LuF3 (space group Pmmn); PBEsol; electron effective mass: 0.55 mₑ
ordered Mg0.4Cd0.6S0.8Te0.2 (space group R3m, #160); PET-OMat-S (machine-learned potential); volume per atom: 27.0 Å^3/atom
I1 O3 Rb1 (space group R3m, #160); PET-OMAD-S (machine-learned potential); volume per atom: 17.8 Å^3/atom; vs measured: I1 O3 Rb1 (Pm-3m): volume = 18.47 Å³/atom (diffraction)
Ba1 O3 Zr1 (space group I4/mcm, #140), +2.25% shear deformation between [100] and [001]; optPBE-vdW; absorption edge at α = 10 μm⁻¹: 4.044 eV; optical reflectance for 589 nm light: 15.38 %; refractive index n (λ = 589 nm): 2.291; k at 589 nm: 0.000; refractive index n (λ = 193 nm): 1.771; k at 193 nm: 1.527
wurtzite MgS; HSE06; volume per atom: 22.6 Å^3/atom; vs measured: MgS (Fm-3m): volume = 17.61 Å³/atom (diffraction)
Hf1 Mo2 N4 V1 (space group P3m1, #156), -1% (0001) biaxial strain; SevenNet-0 (machine-learned potential); volume per atom: 10.2 Å^3/atom
HfZrSnO6 (space group P3m1); r2SCAN; electron effective mass: 0.76 mₑ
MnCu3Zn4 (space group P4/mmm), +0.75% biaxial strain in the (100) plane; r2SCAN; mean density of states in a window of roughly ±0.2 eV centred on EF: 0.303 states/eV per atom; near-EF spin polarization: -12.56 %; largest single-site spin moment (m_max): 3.777 μB
Al2 As1 In3 N2 P2 (space group Pm, #6), +3% strain applied along the [001] axis; PET-OMat-S (machine-learned potential); E_strain: 7.205 meV/atom; applied uniaxial stress (σ > 0 for tension): 3.828 GPa
SnSe2 (space group R-3m), +3% uniaxial strain along [11-20]; vdW-DF-cx; volume per atom: 27.6 Å^3/atom; vs measured: unstrained SnSe2 (P-3m1): volume = 25.73 Å³/atom (diffraction)
Cd2 Pt1 Sn1 (space group Cmc2_1, #36), +1% strain applied along the [001] axis; PET-OMat-S (machine-learned potential); volume per atom: 21.7 Å^3/atom
β-Li3N (space group P6_3/mmc, #194), +1.5% shear deformation between [11-20] and [1-100]; GLLB-SC; calculated band gap: 3.46 eV; vs measured: unstrained Li3N (P6/mmm): band gap = 2.2 eV (300 K)
Rb1 Se2 Yb1 (space group P6_3/mmc, #194); r2SCAN (remark: 4f levels left out); reciprocal of the direction-averaged inverse hole effective mass: 0.530 mₑ
In1 Pd4 (space group Imma, #74); LDA; mean density of states in a window of roughly ±0.2 eV centred on EF: 0.773 states/eV per atom
O3 Sb1 Ti1 (space group R3m, #160); vdW-DF-cx+U+SOC; magnetization M: 0.20 μB per atom
Cr9 W4 (space group R-3m, #166), -1.6% (0001) biaxial strain; r2SCAN; lattice strain Δd/d0 of the (0001) planes: 1.294 %
Fe7 Ni3 (space group C2/m, #12), +1% strain applied along the [001] axis; r2SCAN; magnetization M: 2.11 μB per atom; vs measured: unstrained Fe0.7Ni0.3 (alloy, fcc, Fm-3m): saturation moment per atom = 1.16 μB (powder, 5 K, 5 μm single-crystal particles, magnetization curve extrapolation)
Br1 Po1 Sb1 (space group P3m1, #156); PET-MAD-S 1.6+D3(BJ) (machine-learned potential); elastic constant C44: 16.49 GPa; ν_VRH: 0.302
TiMo2AlC2 MAX phase; r2SCAN; bulk modulus K: 233 GPa
In1 Nb1 S3 (space group P2_1/m, #11); r²SCAN-L; mean density of states in a window of roughly ±0.2 eV centred on EF: 0.209 states/eV per atom
Ba2 Fe1 O6 Ta1 (space group Fm-3m, #225), spiral order, spins rotating in 120° steps; LDA+U; magnetization M: 0.00 μB per atom
Al3 La1 Pd2 Rh1 Y2 (space group Amm2, #38), -1.5% strain applied along the [001] axis; r2SCAN; volume per atom: 20.3 Å^3/atom
Co4 Mo1 Nb5 (space group P4/mmm, #123); MACE-MPA-0 (machine-learned potential); G_Hill: 38.79 GPa; Young's modulus (Voigt–Reuss–Hill average): 109.3 GPa; elastic constant C11: 272.9 GPa; elastic constant C12: 237.3 GPa; elastic constant C13: 148.2 GPa; elastic constant C33: 236.4 GPa
Y2ScBiS6 (space group C2/m); SevenNet-0 (machine-learned potential); G_Hill: 28.22 GPa; Young's modulus (Voigt–Reuss–Hill average): 73.60 GPa; ν_VRH: 0.304; longitudinal wave speed cL in a polycrystal: 4.695 km/s; polycrystalline transverse sound velocity: 2.491 km/s; ΘD (elastic): 292.3 K
Ge4 Nb1 Ni4 W3 (space group Pm, #6), +1.5% (001) biaxial strain; r2SCAN; calculated band gap: 0.00 eV
P5 Y1 (space group P2_1/m, #11), +3% strain applied along the [100] axis; HSE06; distance from P to its farthest first-shell neighbor: 2.200 Å; strain averaged over the two transverse directions: -0.472 %
ordered SrRhGe0.5Si0.5 (space group P4mm, #99); LDA (remark: doubtful: it relaxed to a cell whose proportions differ from the given one's by over 8%); formation energy from the elements: -0.77 eV per atom
Al4As3Sb (space group R3m), -2% uniaxial strain along [0001]; HSEsol; calculated band gap: 1.25 eV
B2 RhIn, +0.5% strain applied along the [111] axis; SevenNet-l3i5 (machine-learned potential); volume per atom: 17.1 Å^3/atom; vs measured: unstrained RhIn (Pm-3m): volume = 16.32 Å³/atom (diffraction)
Be1 Cd3 Se6 Zn2 (space group P3m1, #156); r2SCAN; volume per atom: 24.8 Å^3/atom
O5 S1 Sb2 (space group Cm, #8), under an applied pressure of 5 GPa; CAM-B3LYP; calculated minimum direct band gap: 7.124 eV
Ce1 Cu2 Sn2 (space group I4/mmm, #139); PBEsol (remark: doubtful); mean density of states in a window of roughly ±0.2 eV centred on EF: 2.156 states/eV per atom